Computed values

We ran DFT (PBE) on Tb2Ni12P7 (P-6, No. 174) and found that its volume is 12.4 Å³/atom.
When ordered PdSi0.25Ge0.75 (Pm, No. 6) is calculated with SevenNet-l3i5 (machine-learned potential), the volume is 16.3 Å³/atom.
When C15 ZrFe2 (Fd-3m) is calculated with PET-OMat-S (machine-learned potential), the volume is 14.5 Å³/atom. When it is measured, the volume is 14.83 Å³/atom (diffraction).
When LiMoN2 (R3m, No. 160) (+1% (10-10) biaxial strain) is calculated with SevenNet-l3i5 (machine-learned potential), the volume is 10.0 Å³/atom.
We ran DFT (LDA) on hexagonal Mg2Ni and found that its volume is 16.0 Å³/atom. In experiments on it, the volume is 17.17 Å³/atom (diffraction).
When spinel ZnMn2O4 (uniaxial strain ∥ [001]: -1.2%) is calculated with PET-OMat-S (machine-learned potential) (remark: not the ground state), the volume is 11.3 Å³/atom. When unstrained ZnMn2O4 (I41/amd) is measured, the volume is 10.80 Å³/atom (diffraction).
We ran rigid-ion Morse (force field) on TiGe2O6 (C222, No. 21) (P = 7.5 GPa) and found that its volume is 16.7 Å³/atom.
We ran rev-vdW-DF2 on SnCd3Br8 (P-6m2, No. 187) and found that its volume is 32.3 Å³/atom.
When LuNi4Sn (F-43m, No. 216) (+0.5% (001) biaxial strain) is calculated with DFT (PBE), the volume is 14.4 Å³/atom. In experiments on unstrained LuNi4Sn (F-43m), the volume is 14.18 Å³/atom (diffraction).
We ran SevenNet-l3i5 (machine-learned potential) on Sc2GaN3 (P-3m1, No. 164) and found that its volume is 10.9 Å³/atom.
When FeCo5O8 (R-3m, No. 166) is calculated with PBE+U, the volume is 10.0 Å³/atom.
We ran EAM (force field) on hcp Mg (P63/mmc) (+2.25% uniaxial strain along [11-20]) and found that its volume is 23.0 Å³/atom. Experimentally, unstrained Mg (P63/mmc) has a volume of 23.24 Å³/atom (diffraction).
When NbMo3 (Cmmm) (+2% uniaxial strain along [010]) is calculated with DFT (r2SCAN), the volume is 16.3 Å³/atom.
We ran DFT (PBE) on CdHg2Te3 (C2, No. 5) and found that its volume is 34.2 Å³/atom.
We ran PET-OMat-S+D3(BJ) (machine-learned potential) on Bi2Al4O9 (Pbam, No. 55) and found that its volume is 12.0 Å³/atom. In the lab, it shows a volume of 11.90 Å³/atom (diffraction).
When Ba2TiPbO6 (P4/mmm, No. 123) is calculated with DFT (PBE), the volume is 14.7 Å³/atom.